{"formula": "tetragonal Ca5Sb2OTe", "sg": "P4/mmm", "xc": "r²SCAN+rVV10", "hole eff. mass (directional harmonic avg.) [m₀]": 0.248}
{"formula": "zinc-blende GaSb", "sg": "F-43m", "case": "at 3 GPa", "xc": "PET-OMAD-S (machine-learned potential)", "remark": "without LO-TO splitting", "highest phonon wavenumber at q = 0 (without LO–TO splitting) [cm-1]": 230, "experiment": "GaSb (zinc blende, F-43m) at ambient pressure: highest zone-centre phonon 225.6 cm⁻¹ (Raman scattering)"}
{"formula": "VCr", "sg": "Pm-3m", "xc": "r2SCAN", "elastic stiffness constant C44 [GPa]": 13.53, "Poisson's ratio νH in the Hill approximation": 0.426}
{"formula": "CdCu2SiSe4", "sg": "I-42m", "xc": "MACE-MPA-0 (machine-learned potential)", "G_Hill [GPa]": 20.83, "Hill-averaged Young's modulus [GPa]": 55.77, "elastic stiffness constant C11 [GPa]": 77.55, "elastic stiffness constant C12 [GPa]": 52.24, "elastic stiffness constant C13 [GPa]": 47.54, "elastic stiffness constant C33 [GPa]": 70.14}
{"formula": "orthorhombic Ti6W3NiPd2", "sg": "Immm", "xc": "EAM (force field)", "bulk modulus B [GPa]": 176}
{"formula": "tetragonal Zr2FeRh", "sg": "P4/mmm", "xc": "PBEsol", "remark": "without LO-TO splitting", "highest phonon wavenumber at q = 0 (without LO–TO splitting) [cm-1]": 255}
{"formula": "alpha-B", "case": "pressure: 2.5 GPa", "xc": "r2SCAN", "G_Hill [GPa]": 214.9, "Hill-averaged Young's modulus [GPa]": 488.8, "elastic stiffness constant C11 [GPa]": 483.1, "elastic stiffness constant C12 [GPa]": 117.4, "elastic stiffness constant C13 [GPa]": 45.32, "experiment": "B (phase not stated) at ambient pressure: shear modulus 201 GPa (ceramic, ultrasonic velocity); B (β, R-3m) at ambient pressure: Young's modulus 440 GPa"}
{"formula": "TiAuZn", "sg": "P4mm", "xc": "PET-OMat-S (machine-learned potential)", "remark": "without LO-TO splitting", "highest phonon wavenumber at q = 0 (without LO–TO splitting) [cm-1]": 227}
{"formula": "orthorhombic Rh4AgLi", "sg": "Pmmm", "case": "+3.6% shear deformation between [010] and [001]", "xc": "WC", "density of electronic states g(E) within roughly 0.2 eV on either side of the Fermi level [states/eV per atom]": 1.216, "energy relative to the unstrained structure [meV per atom]": 5.497, "shearing stress (τ) [GPa]": 3.523}
{"formula": "hexagonal ZnMoN2", "sg": "P63/mmc", "case": "ε_biax = +1.5% in the (10-10) plane", "xc": "TM", "V/N [Å^3/atom]": 10}
{"formula": "triclinic K4PtP2S8", "sg": "P-1", "xc": "r2SCAN", "remark": "doubtful", "conduction-band effective mass [m₀]": 1.68}
{"formula": "monoclinic SrY2Te4", "sg": "P2/m", "xc": "GAM", "conduction-band effective mass [m₀]": 0.44}
{"formula": "tetragonal AgMgSn", "sg": "I4mm", "xc": "r²SCAN+SOC", "E_form [eV per atom]": 0.0}
{"formula": "rhombohedral PSeBr", "sg": "R3m", "xc": "PET-OMat-S+D3(BJ) (machine-learned potential)", "E_form [eV per atom]": -0.2}
{"formula": "rhombohedral NaRhTe2", "sg": "R-3m", "xc": "PBEsol", "remark": "doubtful: the gap is so narrow that the bands may be inverted", "conduction-band effective mass [m₀]": 0.18}
{"formula": "monoclinic Ga2InN2Sb", "sg": "Cm", "xc": "PET-OMat-S (machine-learned potential)", "V/N [Å^3/atom]": 18}
{"formula": "In2Al2NP3", "sg": "P3m1", "xc": "PBEsol", "remark": "without LO-TO splitting", "highest phonon wavenumber at q = 0 (without LO–TO splitting) [cm-1]": 515}
{"formula": "rhombohedral HfZrTiTe6", "sg": "R3", "xc": "optB88-vdW", "V/N [Å^3/atom]": 31}
{"formula": "BaRaCaWO6", "sg": "F-43m", "xc": "PBEsol+D3(BJ)", "bulk modulus B [GPa]": 131}
{"formula": "cubic Zn3CuO4", "sg": "Pm-3m", "xc": "PBEsol+DMFT", "largest paramagnetic-state d-shell local moment at long times [μ_B]": 0.922, "largest instantaneous d-shell moment m_inst [μ_B]": 0.962}
{"formula": "monoclinic TiNbCN", "sg": "P21/m", "xc": "PET-OMat-S (machine-learned potential)", "G_Hill [GPa]": 143.0, "Hill-averaged Young's modulus [GPa]": 364.9, "Poisson's ratio νH in the Hill approximation": 0.276, "longitudinal acoustic velocity (polycrystalline average) [km/s]": 8.413, "transverse elastic wave velocity in the polycrystal [km/s]": 4.683, "θD from elastic constants [K]": 706.4, "experiment": "TiNbCN (alloy, Fm-3m): Young's modulus 460 GPa (sound velocity), Poisson's ratio 0.22 (sound velocity)"}
{"formula": "tetragonal KAg2SbSe4", "sg": "I-42m", "xc": "rev-vdW-DF2", "V/N [Å^3/atom]": 28}
{"formula": "tetragonal Rb2Mg2PSb", "sg": "P4mm", "xc": "HSE06", "calculated bandgap energy [eV]": 1.8}
{"formula": "Mg4GeSe5", "sg": "I4/m", "case": "+1.5% biaxial strain in the (001) plane", "xc": "r2SCAN", "remark": "doubtful: two programs disagree under PBEsol", "average high-frequency dielectric constant": 9.619, "polarization-averaged long-wavelength refractive index": 3.102}